With MACE-MPA-0 (machine-learned potential), we obtain for mercurous nitrate [R3m] (remark: doubtful: it relaxed to a cell whose proportions differ from the given one's by over 8%) a Voigt–Reuss–Hill shear modulus of 3.06 GPa, a Young's modulus (Voigt–Reuss–Hill average) of 8.73 GPa, a C11 of 56.62 GPa, a C12 of 53.84 GPa, a C13 of 6.68 GPa and a C33 of 11.18 GPa. Calculations on Sr2CuCl4I2 [I4/mmm] (at 1.5 GPa) with PBE yield a density of states within about 0.2 eV of the Fermi energy of 0.459 states/eV per atom. With PBE, we obtain for ordered Hf0.75Ti0.25Si2 [C222] a longest Hf bond length in the first coordination shell of 3.315 Å. Calculations on MnCoNi6 [P4/mmm] with PBE yield a cell volume per atom of 11 Å^3/atom. With PBEsol, we obtain for Ba4Y2ScGaSe10 [Cm] a cell volume per atom of 28 Å^3/atom. With r2SCAN, we obtain for TaO [Pm-3m] a K0 of 283 GPa. Calculations on Na2Bi2S3Te [Cm] with PBE0@PBE yield a calculated minimum direct energy gap of 2.552 eV. Calculations on Cs2NaCrF6 [Fm-3m] with BLYP yield a cell volume per atom of 17 Å^3/atom. In experiments on Cs2NaCrF6 (R-3m), the volume is 17.06 Å³/atom (diffraction). With MACE-MPA-0 (machine-learned potential), we obtain for CoAu2CdZn4 [R-3m] a cell volume per atom of 16 Å^3/atom. Calculations on NbReS2Se2 [R3m] with PBE+D3(BJ) yield a cell volume per atom of 19 Å^3/atom. Calculations on ordered MgSn0.5Si0.5N2 [I-4] (uniaxial strain ε = +0.75% along [100]) with PET-OMat-S+D3(BJ) (machine-learned potential) yield a cell volume per atom of 12 Å^3/atom. Calculations on CaBi2SnO6 [R-3] ((0001) in-plane biaxial strain of +1.5%) with HSE06 yield a calculated minimum direct energy gap of 4.144 eV. With PBEsol, we obtain for ZnPbS2 [P4/mmm] a density of states within about 0.2 eV of the Fermi energy of 0.201 states/eV per atom and a mean carrier speed at the Fermi energy of 7.217 10⁵ m/s. With PBEsol, we obtain for Ni2CuSn [Ama2] ((001) in-plane biaxial strain of +2.4%) a longest Cu bond length in the first coordination shell of 2.843 Å and an εzz (z normal to the (001) plane) of -2.048 %. With PBE+D3(BJ), we obtain for Bi3SbTe6 [R3m] ((0001) in-plane biaxial strain of -1%) a cell volume per atom of 33 Å^3/atom. With HSE06@PBE, we obtain for zinc-blende ZnTe ((110) in-plane biaxial strain of +1.5%) a calculated VBM–CBM gap of 2.0 eV. Experiment gives unstrained ZnTe (F-43m) a band gap of 2.3 eV (300 K). Calculations on platinum manganese [Pm-3m] with PBEsol (remark: not the ground state; without LO-TO splitting) yield a maximum zone-center phonon frequency (no LO-TO splitting) of 205 cm-1. Calculations on ordered Ga0.75Al0.25N [Cm] (ordered Cm structure with 29% unlike-atom pairs) with PBE yield an energy measured from that of the Cm ordering with an unlike-pair fraction of 33% of -0.726 meV atom⁻¹. Calculations on tetragonal BaTiO3 [P4mm] (-1% biaxial strain in the (001) plane) with PBE yield a cell volume per atom of 13 Å^3/atom. As measured, unstrained BaTiO3 (P4mm) has a volume of 12.85 Å³/atom (diffraction). Calculations on hcp copper (input structure in space group P-3m1) with r2SCAN+D3(BJ) (remark: doubtful: it includes the strain energy of another functional's geometry) yield an energy relative to hcp of 0.050 meV atom⁻¹. Calculations on TiNiGa [P-62m] with r2SCAN yield a formation enthalpy of -0.6 eV/atom. With PBEsol, we obtain for Ti2SiO6 [C2] (remark: doubtful) a CBM effective mass of 1.74 m0. Calculations on ordered Ge0.625Si0.375 [Cm] with Tersoff (force field) yield a cell volume per atom of 22 Å^3/atom. With PBE+D3(BJ), we obtain for 2H-tungsten diselenide [P63/mmc] ((0001) in-plane biaxial strain of -1%) a CBM effective mass of 0.42 m0.